Calculated properties

compound & space group & case & functional & result & experiment \\
\hline
SbBr3 & P-1 & at 1 GPa & TPSSh & calculated smallest valence-to-conduction band gap at the same k-point 2.655 eV & - \\
Fe$_2$SrS$_4$ & I4/m & at the lattice parameters of BaFe$_2$S$_4$ & LDA+U & calculated smallest valence-to-conduction band gap at the same k-point 1.756 eV & - \\
La$_4$Se$_3$O$_4$ & Amm2 & biaxially strained by -2.4% in the (010) plane & HISS & calculated smallest valence-to-conduction band gap at the same k-point 2.116 eV & unstrained La4Se3O4 (Amm2): optical gap 1.9 eV (roughly, at an unstated temperature, by diffuse reflectance) \\
TiSi$_5$C$_6$ & P3m1 & - & AM05 & calculated smallest valence-to-conduction band gap at the same k-point 1.470 eV & - \\
orthorhombic Zr$_3$N$_4$ & - & - & GGA-PBEsol & calculated smallest valence-to-conduction band gap at the same k-point 1.073 eV & Zr3N4 (cubic Th3P4 type, I-43d): band gap 1.6 eV (direct; spectroscopy combined with theory, soft X-ray spectroscopy) \\
ordered Mg$_{0.75}$Zn$_{0.25}$O & Pmmm & at 8 GPa & WC & calculated smallest valence-to-conduction band gap at the same k-point 3.836 eV & - \\
ordered MgS$_{0.4}$Te$_{0.6}$ & I-4m2 & - & HSE12 & calculated smallest valence-to-conduction band gap at the same k-point 3.424 eV & - \\
4H-ZnS & - & biaxially strained by +1.2% in the (0001) plane & HSE06 hybrid DFT & calculated smallest valence-to-conduction band gap at the same k-point 3.413 eV & unstrained ZnS (4H, P63mc): band gap 3.85 eV \\
BaSrTe2 & P4/mmm & +2% uniaxial strain along [001] & HSE06 hybrid DFT & calculated smallest valence-to-conduction band gap at the same k-point 2.435 eV & - \\
scrutinyite-type SnO$_2$ & - & biaxially strained by +2.4% in the (001) plane & HSE06 hybrid DFT & calculated smallest valence-to-conduction band gap at the same k-point 2.814 eV & SnO2 (Pbcn): band gap 3.74 eV (film, optical transmission) \\
PbSrSSe & R3m & - & MN12-SX & calculated smallest valence-to-conduction band gap at the same k-point 2.483 eV & - \\
HgAg$_2$GeTe$_4$ & I-4 & biaxially strained by +0.75% in the (001) plane & HSE06 hybrid DFT & calculated smallest valence-to-conduction band gap at the same k-point 0.560 eV; strain energy 0.422 meV atom⁻¹; average in-plane normal stress (+ tensile, − compressive) 0.300 GPa & - \\
B3 BeS & - & biaxially strained by -2% in the (110) plane & HSE06 hybrid DFT & calculated smallest valence-to-conduction band gap at the same k-point 6.663 eV & - \\
Mg$_3$Ba$_3$AsP$_2$H$_3$ & R3 & - & r2SCAN meta-GGA & calculated smallest valence-to-conduction band gap at the same k-point 2.578 eV & - \\
HfBa$_2$S$_4$ & I4/mmm & -2.25% biaxial strain in (001), no Poisson relaxation & HLE16 & calculated smallest valence-to-conduction band gap at the same k-point 1.208 eV & - \\
alpha-SnS & - & - & v2-sregTM & calculated smallest valence-to-conduction band gap at the same k-point 1.307 eV & smallest direct gap 1.3 eV (orthorhombic, bulk) \\
SnCdO$_3$ & R-3c & - & r2SCAN meta-GGA & calculated smallest valence-to-conduction band gap at the same k-point 1.537 eV & SnCdO3 (Pnma): band gap 3.0 eV (powder) \\
Mg$_3$SrS$_4$ & Cmmm & - & M06 & calculated smallest valence-to-conduction band gap at the same k-point 4.369 eV & - \\
PtHfSSe$_3$ & P3m1 & biaxially strained by +1.5% in the (0001) plane & HSE06+D3 & calculated smallest valence-to-conduction band gap at the same k-point 1.584 eV; strain energy 5.354 meV atom⁻¹; average in-plane normal stress (+ tensile, − compressive) 2.485 GPa & - \\
ZrS$_2$ & I4/m & - & HISS & calculated smallest valence-to-conduction band gap at the same k-point 2.450 eV & - \\
GaIn$_2$Na$_3$O$_6$ & P-31m & +2% strain applied along the [0001] axis & GW (G₀W₀@r2SCAN) & calculated smallest valence-to-conduction band gap at the same k-point 4.018 eV & - \\
GaInZn$_4$O$_7$ & P6$_3$/mmc & biaxially strained by -2.4% in the (11-20) plane & PBEsol+D3 & calculated smallest valence-to-conduction band gap at the same k-point 1.159 eV & - \\
H$_2$InBr$_5$ & P1 & - & HSE06+D3(BJ) & calculated smallest valence-to-conduction band gap at the same k-point 4.026 eV; directional harmonic mean hole mass ⟨1/m$_h$*⟩⁻¹ 1.222 m0; Voigt–Reuss–Hill shear modulus 4.73 GPa; E$_{Hill}$ 11.70 GPa; ν$_{VRH}$ 0.236 & - \\
AlGaScN$_3$ & P3m1 & +1% strain applied along the [1-100] axis & HSE06 hybrid DFT & calculated smallest valence-to-conduction band gap at the same k-point 3.229 eV & - \\